| Compound | Symmetry | Functional | Result | measured |
|---|---|---|---|---|
| CaGeBr4 | C2 | r2SCAN+rVV10 | nearest neighbours (Ge–Br) 2.64 Å; nearest neighbours (Ca–Br) 2.87 Å | - |
| CaLaPtCu | Amm2 | r2SCAN | bulk modulus 61 GPa | - |
| Rb2MnPu2Se6 | C2/m | r2SCAN+rVV10 | quadrupole coupling size (Mn) 4.02 MHz; highest NQR line (Mn) 1.08 MHz | - |
| C16H16N2O4 | P-1 | r2SCAN+rVV10 | electron mass (at 20° from the normal to the ac plane) 1.8 m_e; electron mass (at 16° from a) 2.4 m_e; electron mass (at 11° from the normal to the ab plane) 5.3 m_e | - |
| orthorhombic copper germanium selenide | - | HSE06 | theoretical band gap 0.09 eV | band gap = 0.78 eV |
| SiICl2 | C2/m | HSE06 | theoretical band gap 4.55 eV | - |
| Hf3Ir5 | Cmmm | r2SCAN | reflectance (450 nm) 49 %; reflectance (550 nm) 54 %; reflectance (633 nm) 54 %; reflectance (650 nm) 54 % | - |
| SmIrGe2 | Immm | r2SCAN | permittivity at 633 nm (ε1) 7.2; permittivity at 633 nm (ε2) 15 | - |
| Mg3Pt12Al | P4/mmm | r2SCAN | unscreened plasma energy of free electrons 5.25 eV; least unscreened plasma energy over polarisations 4.57 eV; lowest plasmon 20.28 eV; plasmonic quality −ε1/ε2 at 633 nm 0.03; sunlight absorbed by an opaque piece 33 %; daylight through a 10 nm film 14 % | - |
| BaSnOS | Pbcm | r2SCAN+rVV10 | volume 25.8 Å³ per atom | - |
| Mg17PdGa11 | Cm | r2SCAN | electrons per atom (filled shells, Pd 4d) 9.5; band centre from the Fermi level (filled shells, Pd 4d) -3.55 eV; electrons per atom (filled shells, Ga 4s) 1.4; band centre from the Fermi level (filled shells, Ga 4s) -6.41 eV; electrons per atom (filled shells, Ga 4p) 3.0; band centre from the Fermi level (filled shells, Ga 4p) -3.28 eV | - |
| HfMnIn5 | P4/mmm | r2SCAN | mean Bader basin volume (Hf) 18.3 Å³; mean Bader basin volume (Mn) 14.5 Å³; mean Bader basin volume (In) 24.5 Å³ | - |